Computed values

compound & symmetry & case & method & remark & result & lab value \\
\hline
aluminium niobate (AlNbO4) & Cmmm & - & GGA-PBE & - & calculated minimum direct band gap 1.498 eV & - \\
ordered W0.75Mo0.25O3 & P4 & -3% biaxial strain in the (001) plane, other dimensions held & GGA-PBE & doubtful & harmonic mean of the directional hole effective masses 1.342 m_e & - \\
Hf2IrAgSn2 & R3m & -0.8% uniaxial strain along [1-100] & GGA-PBE & - & harmonic mean of the directional hole effective masses 0.466 m_e & - \\
MgTl2N2 & R-3m & - & MACE-MPA-0 (machine-learned potential) & without LO-TO splitting & top zone-centre optical mode 448 1/cm & - \\
CdInAlO4 & R3m & - & GGA-PBE & without LO-TO splitting & top zone-centre optical mode 649 1/cm & - \\
TiNbO4 & P-4m2 & on the lattice of ScNbO4 & GGA-PBEsol & - & calculated Eg 0.00 eV & - \\
Cd4SSe2Te & Pm & +1.5% biaxial strain in the (010) plane & GGA-PBEsol & - & energy difference ΔE with respect to the unstrained lattice 2.803 meV/atom; mean in-plane stress (negative in compression) 1.071 GPa & - \\
Ir3CoAl6 & P3m1 & - & LDA & - & density of electronic states g(E) within roughly 0.2 eV on either side of the Fermi level 0.574 states/eV per atom & - \\
BaCdSn2O6 & R3 & - & MACE-MPA-0 (machine-learned potential) & - & K0 96 GPa & - \\
PtNi4CuAl6 & Pm & +1% uniaxial strain along [010] & GGA-PBEsol & - & unit-cell edge length a 6.489 Å; b-axis length 2.950 Å; unit-cell edge length c 8.196 Å; ρ 7.324 g/cm3; ⟨dNN⟩ 2.490 Å; minimum first-shell distance around Ni 2.452 Å & - \\
Tl2TaNbS5O & Pmmm & at 1 GPa & SCAN & doubtful & electronic DOS g(EF) 0.174 states/eV per atom & - \\
CuAl & R-3m & - & r²SCAN & - & K0 124 GPa & - \\
B1 lithium chloride & - & +1.6% uniaxial strain along [001] & GGA-PBEsol & - & ρ 2.154 g/cm3; ⟨dNN⟩ 2.521 Å; minimum first-shell distance around Cl 2.521 Å; largest Cl–ligand distance in the first coordination shell 2.571 Å; average Poisson strain -0.377 % & unstrained LiCl (Fm-3m): density = 2.068 g/cm³ (single crystal, 295 K) \\
LiZnC12 & P6/mmm & - & PET-MAD-S 1.6 (machine-learned potential) & - & enthalpy of formation -0.01 eV atom⁻¹ & - \\
Hf2P & P-62m & -3% biaxial strain in the (0001) plane & GGA-PBEsol & - & calculated Eg 0.00 eV & - \\
GaInPSb & R3m & -1.6% uniaxial strain along [0001] & GGA-PBEsol & - & calculated Eg 0.00 eV & - \\
ordered W0.5Mo0.5Se2 & - & atomically thin sheet, +1.5% uniaxial strain in its plane, at right angles to a shortest lattice vector, other dimensions held & GGA-PBEsol & - & CBM depth below vacuum 3.78 eV & - \\
B4 magnesia & - & +0.8% uniaxial strain along [0001] & rigid-ion Morse (force field) & without LO-TO splitting & top zone-centre optical mode 612 1/cm & unstrained MgO (rocksalt, Fm-3m): highest zone-centre phonon = 396 cm⁻¹ (single crystal, 300 K, infrared spectroscopic ellipsometry) \\
CdMnTa2O7 & Ima2 & - & PBE+U & - & calculated lowest unoccupied minus highest occupied band energy on the Brillouin-zone sampling grid (can exceed the band gap, 0 if smaller than 0.1 eV) 1.95 eV & - \\
NiCu3 & Pm-3m & - & EAM (force field) & - & lowest zone-center optical phonon frequency (negative if imaginary) 178.8 1/cm & - \\
W2CrO9 & P4/mmm & on the lattice of W2MoO9 & GGA-PBEsol & - & net magnetic moment μ 0.03 Bohr magnetons per atom & - \\
In2GaPSb2 & I-4m2 & +1% uniaxial strain along [001] & r²SCAN & - & cell volume per atom 29.9 Å^3/atom & - \\
Mo3TaCo12 & R-3m & - & SevenNet-0 (machine-learned potential) & - & C44 58.79 GPa & - \\
MnNiAl2 & P4/mmm & - & SevenNet-0 (machine-learned potential) & - & enthalpy of formation -0.47 eV atom⁻¹ & - \\